PET-MAD-S 1.6 (machine-learned potential) predicts that Be3Cd3S5Se in P3m1, No. 156 (ε_[0001] = +1%, uniaxial) has a strain energy per atom of 0.841 meV/atom and a uniaxial stress (tension positive) of 1.364 GPa.

PBEsol predicts that CoFe5Te6 in P-3m1, No. 164 has a DOS within ~0.4 eV of E_F of 1.040 states/eV per atom, a spin polarization near the Fermi level of -35.92 % and a largest local spin magnetic moment μ_spin of 1.902 Bohr magnetons.

SevenNet-l3i5 (machine-learned potential) predicts that Al8NiCuTa2 in P4/mmm, No. 123 has a G_VRH of 47.04 GPa, a Young's modulus E in the Hill approximation of 124.7 GPa, a C11 of 139.1 GPa, a C12 of 106.3 GPa, a C13 of 94.56 GPa and a C33 of 222.2 GPa.

PBEsol gives Cs2ClBr in P4/mmm, No. 123 a volume per atom of 35.9 Å^3/atom.

LDA predicts that Mn6ScGe6 in P6/mmm, No. 191 has a volume per atom of 13.2 Å^3/atom. When it is measured, the volume is 14.33 Å³/atom (diffraction).

PET-MAD-S 1.6 (machine-learned potential) gives wurtzite-derived MgGeN2 (+3% (100) biaxial strain, out-of-plane dimension fixed) a strain energy per atom of 23.30 meV/atom and an avg. in-plane stress (+ = tension) of 9.979 GPa.

PBEsol gives HfO2 in P42/nmc, No. 137 a volume per atom of 10.9 Å^3/atom. In the lab, HfO2 (P21/c) shows a volume of 11.53 Å³/atom (diffraction).

SevenNet-0 (machine-learned potential) gives thiogallate-type Al2CdSe4 ((001) plane strained biaxially by +2.4%) a volume per atom of 27.5 Å^3/atom. When unstrained Al2CdSe4 (I-4) is measured, the volume is 25.20 Å³/atom (diffraction).

PBE+U gives MoCoO3F2 in Cmcm, No. 63 a lattice parameter a of 3.624 Å, a unit cell dimension b of 10.24 Å and a length of lattice vector c of 9.874 Å.

PBEsol predicts that Al5Cu2NiRh2 in C2/m, No. 12 (ε_[010] = +0.8%, uniaxial) has a volume per atom of 13.8 Å^3/atom.

LDA predicts that ZnSn2CuO4 in P4mm, No. 99 has a DOS within ~0.2 eV of E_F of 0.230 states/eV per atom.

PBEsol predicts that TaMo in R-3m (+3% biaxial strain in the (0001) plane) (remark: doubtful) has a strain energy per atom of 29.37 meV/atom.

PBEsol predicts that Cu2CdSnO4 in C2/m (-2.4% biaxial strain in the (100) plane) has a volume per atom of 13.5 Å^3/atom.

Stillinger-Weber (force field) predicts that Hg2SeTe in R3m, No. 160 (at 1.5 GPa) (remark: without LO-TO splitting) has a maximum zone-center phonon frequency (no LO-TO splitting) of 213 1/cm.

GLLB-SC predicts that Ruddlesden-Popper ZrSr2O4 (-4.5% (001) biaxial strain, out-of-plane dimension fixed) (remark: doubtful) has a hole effective mass (harmonic mean over directions) of 1.663 m0.

LDA gives Ge4N4OS in Cm, No. 8 (ε_[010] = +1%, uniaxial) a lattice parameter a of 5.689 Å, a unit cell dimension b of 9.940 Å, a length of lattice vector c of 5.067 Å, a ρ_calc of 4.574 g/cm³, an average nearest-neighbour interatomic distance of 1.838 Å and a minimum first-shell distance around O of 1.761 Å.

PBEsol predicts that AlCd in R-3m, No. 166 has a polycrystalline shear wave velocity of 1.741 km s⁻¹ and a Θ_D (elastic) of 219.2 K.

PBEsol gives Mo3Zr3C2N4 in P-3m1, No. 164 a bulk modulus K of 274 GPa.

r2SCAN gives Hg2MnNaF7 in Imma, No. 74 a largest local spin magnetic moment μ_spin of 4.640 Bohr magnetons.

WC predicts that ZrTiSiGe in Pmm2 (-3% uniaxial strain along [100]) has a DOS within ~0.2 eV of E_F of 0.527 states/eV per atom and a mean magnitude of the group velocity on the Fermi surface of 3.748 10⁵ m/s.

PBEsol gives YVCoAg in Amm2 a DOS within ~0.2 eV of E_F of 0.680 states/eV per atom and a mean magnitude of the group velocity on the Fermi surface of 1.962 10⁵ m/s.

PBEsol predicts that PtIrNa8O8 in P4/m, No. 83 (ε_[110] = +1.2%, uniaxial) has a length of lattice vector c of 4.668 Å, a ρ_calc of 4.855 g/cm³, an average nearest-neighbour interatomic distance of 2.092 Å, a minimum first-shell distance around Pt of 1.963 Å, a first-shell Pt bond distance (max.) of 1.965 Å and a strain averaged over the two transverse directions of -0.190 %.

PBE gives V2NPO in P2/m, No. 10 a DOS within ~0.2 eV of E_F of 0.832 states/eV per atom.

mBJ gives Zn6Hg2S7Se in P3m1, No. 156 a hole effective mass (harmonic mean over directions) of 0.760 m0.